Within optB88-vdW, Sr₂ZrTiO₆ (I4/m, no. 87) is found to have a computed smallest direct gap of 2.780 eV.

Within PBEsol, VNbO₄ (Cmmm, no. 65) (-1.5% uniaxial deformation along [100]) is found to have a net moment of 0.30 μB per atom.

Within r2SCAN, Sn₂SiGeO₈ (P1, no. 1) (-0.8% equibiaxial strain in (010)) is found to have a volume of 17.9 Å³ per atom.

Sr₂CaHf₃O₉ (P4/mmm, no. 123) was studied in r2SCAN (remark: doubtful), where its hole mass (harmonic mean over directions) equals 1.325 m_e.

ordered Zr₀.₅Hf₀.₅O₂ (I4̄m2, no. 119) (at the lattice parameters of ZrTiO₄) was studied in MACE-MPA-0+D3(BJ) (machine-learned potential), where its lowest optical phonon at the zone centre (negative if imaginary) equals 73.14 cm⁻¹.

cubic CdTe (+0.75% equibiaxial strain in (001)) was studied in PBEsol+D3, where its volume equals 32.9 Å³ per atom. Experiment gives unstrained CdTe (F-43m) a volume of 34.01 Å³/atom (diffraction).

In₄N₂PAs (Pm, no. 6) was studied in PET-OMat-S (machine-learned potential), where its volume equals 21.7 Å³ per atom.

cubic double perovskite Sr₂MnWO₆ (Fm3̄m, no. 225) was studied in PET-OMat-S (machine-learned potential), where its volume equals 13.6 Å³ per atom. When Sr2MnWO6 (P21/c) is measured, the volume is 12.92 Å³/atom (diffraction).

Within PBE, InGaAlSb₃ (P3m1, no. 156) (+2.25% uniaxial deformation along [11̄00]) is found to have a computed band gap of 0.00 eV.

SnGeSi₂O₈ (Pmmm, no. 47) (+0.5% uniaxial deformation along [010]) was studied in AM05, where its hole mass (harmonic mean over directions) equals 1.339 m_e.

Within MACE-MPA-0 (machine-learned potential), LaNi₄Au (P6̄m2, no. 187) is found to have a shear modulus (Hill average) of 47.65 GPa, a Young's modulus (Hill average) of 126.5 GPa, an elastic constant C11 of 167.6 GPa, an elastic constant C12 of 92.05 GPa, an elastic constant C13 of 90.68 GPa and an elastic constant C33 of 226.6 GPa.

Within PBEsol, β-MoGe2 (I4/mmm) is found to have a lowest optical phonon at the zone centre (negative if imaginary) of 195.2 cm⁻¹.

Within HSE06@PBE, Ta₂O₅ (C2/m, no. 12) (starting from the C2 structure) is found to have a computed band gap of 3.94 eV. Measurements on Ta2O5 (phase not stated) find a band gap of 3.9 eV.

Within PBEsol, HfZrTiSiO₈ (P2, no. 3) is found to have a volume of 11.9 Å³ per atom.

Ca2ScVO6 (I4/m) (-1% biaxial strain in the (001) plane) was studied in r²SCAN+rVV10, where its volume equals 11.2 Å³ per atom.

Within PBEsol, NbWTi₂O₈ (Cm, no. 8) (+0.5% equibiaxial strain in (001)) is found to have a density of states within about 0.4 eV of the Fermi level of 0.239 states/eV per atom, an energy relative to the unstrained cell of 0.682 meV/atom and a mean in-plane stress, positive in tension of 1.919 GPa.

WMoS3Se (P3m1) was studied in GFN1-xTB (tight binding) (remark: doubtful: it relaxed to a cell whose proportions differ from the given one's by over 8%), where its volume equals 17.7 Å³ per atom.

Within GW (G0W0@PBE), CsGeBrI2 (P4/mmm) is found to have a computed band gap of 0.71 eV.

Within PBE, Ge₃C₂ (Cm, no. 8) (-0.75% equibiaxial strain in (001)) is found to have a lattice constant a of 19.31 Å, a lattice constant b of 3.059 Å, a lattice constant c of 4.894 Å, a density of 5.723 g/cm³, a mean distance to the nearest neighbour of 1.942 Å and a shortest distance from C to its first shell of neighbours of 1.499 Å.

Within PET-OMat-S (machine-learned potential), RuFeTe₂Se₂ (P2/m, no. 10) (+1% equibiaxial strain in (100)) is found to have a lowest optical phonon at the zone centre (negative if imaginary) of 113.4 cm⁻¹.

SbTaAs2Cl2 (P3m1) (at 4 GPa) was studied in PBE+D3(BJ), where its lattice constant a equals 3.392 Å, its lattice constant c equals 12.47 Å, its density equals 6.996 g/cm³, its mean distance to the nearest neighbour equals 2.663 Å, its shortest distance from Sb to its first shell of neighbours equals 2.709 Å and its longest distance from Sb to its first shell of neighbours equals 2.908 Å.

Within PBEsol, GaAl₅P₂Sb₄ (Cm, no. 8) (+1.5% uniaxial deformation along [010]) is found to have a mean electron mass of 0.26 electron masses.

Within PET-OMAD-S (machine-learned potential), ordered Ga₀.₅Al₀.₅Sb (R3m, no. 160) (-1.2% equibiaxial strain in (0001)) is found to have a lowest optical phonon at the zone centre (negative if imaginary) of 46.13 cm⁻¹.

MgAuGa (P6̄2m, no. 189) (+1% equibiaxial strain in (112̄0)) was studied in PBEsol, where its density of states within about 0.2 eV of the Fermi level equals 0.283 states/eV per atom, its energy relative to the unstrained cell equals 1.233 meV/atom and its mean in-plane stress, positive in tension equals 1.287 GPa.

Within PET-MAD-S 1.6 (machine-learned potential), a freestanding sheet of SnCdSSe (remark: doubtful: it relaxed to a cell whose proportions differ from the given one's by over 8%; without LO-TO splitting) is found to have a top optical phonon of 279 cm⁻¹.

AuCu3-type LaPd₃ (-1% equibiaxial strain in (001)) was studied in PBE (remark: without LO-TO splitting), where its top optical phonon equals 158 cm⁻¹.

HfTaAlC (P3̄m1, no. 164) was studied in r2SCAN, where its volume equals 15.3 Å³ per atom.

TaW₃S₂Se₆ (Pm, no. 6) (+1.5% uniaxial deformation along [001]) was studied in LDA, where its volume equals 19.4 Å³ per atom.

Within PET-OMAD-S (machine-learned potential), Sc4YN5 (I4/mmm) is found to have a bulk modulus of 191 GPa.

Within PBE, CoNi₂Fe₂ (I4/mmm, no. 139) (at the lattice parameters of CoNi₂Al₂) is found to have a density of states within about 0.2 eV of the Fermi level of 0.914 states/eV per atom, a spin polarisation near the Fermi level of -65.39 %, a largest spin moment on one atom of 2.826 μB, a Drude plasma energy (mean over directions) of 5.803 eV, a Drude plasma energy (in the basal plane) of 5.934 eV and a Drude plasma energy (along c) of 5.533 eV.

TiVSiGe (Pmm2, no. 25) was studied in PBE, where its lattice constant a equals 3.238 Å, its lattice constant b equals 7.872 Å, its lattice constant c equals 4.642 Å, its density equals 5.600 g/cm³, its mean distance to the nearest neighbour equals 2.574 Å and its shortest distance from Ge to its first shell of neighbours equals 2.564 Å.

Cu₂In₃ (C2/m, no. 12) was studied in r2SCAN, where its energy of formation equals 0.13 eV per atom.